Simulation summary

r²SCAN predicts that trigonal CuCr₄VS₈ [P3m1, No. 156] has a V/N of 17.2 Å³ per atom.

r²SCAN gives tetragonal Ca₂ZrO₃ [I4/mmm, No. 139] a magnetization M of 0.00 Bohr magnetons per atom.

r²SCAN predicts that tetragonal CaSc₂Rh₃ [P4/mmm, No. 123] has a bulk modulus B0 of 114 GPa.

r2SCAN+rVV10 gives monoclinic YZrAsS₅ [P2₁, No. 4] a V/N of 20.3 Å³ per atom.

r2SCAN+rVV10 predicts that Cd2Zn5Fe2S10 [Pma2] has a formation energy from the elements of -0.77 eV per atom.

G0W0 from r2SCAN, with r2SCAN's spin-orbit correction predicts that monoclinic TaOI₂Br [C2/m, No. 12] (light: lamp, lifetime: 1, gap: G0W0, bands: semilocal) has a calculated absorber band gap in the cell of 2.46 eV.

r²SCAN predicts that SrTiN2 [P21/c] has a calculated bandgap energy of 2.11 eV. Measurements on SrTiN2 (P4/nmm) find a band gap of 1.63 eV (polycrystal, optical absorption edge).

r2SCAN+U gives Sr2VO4 [I4/mmm] a V/N of 13.2 Å³ per atom.

HSE06 gives tetragonal PdSe₂O₇ [I4/m, No. 87] a calculated direct band gap of 2.27 eV and a calculated band gap with SOC of 2.27 eV.

G0W0 from HSE06 with spin-orbit coupling predicts that Bi2PoTe2 [C2/m] (start: HSE06) has an energy margin of the topological classification (G0W0) of 0.53 eV, an E_inv (G0W0, negative for inverted bands) of -0.94 eV and a lasting inversion energy E_inv at the G_0W_0 level of -0.53 eV.

r²SCAN gives tetragonal CoTiN [P4/nmm, No. 129] (remark: the magnetic order is undecided) a maximum local moment m_max of 1.88 μB, a spontaneous magnetization of 0.67 T, an absolute spin polarisation at the Fermi level of 27 % and an E(lowest non-FM order) − E(FM) of 2.1 meV per magnetic atom.

r2SCAN+D4 gives orthorhombic Bi₂Se₅ [Pmmn, No. 59] a calculated bandgap energy of 0.42 eV.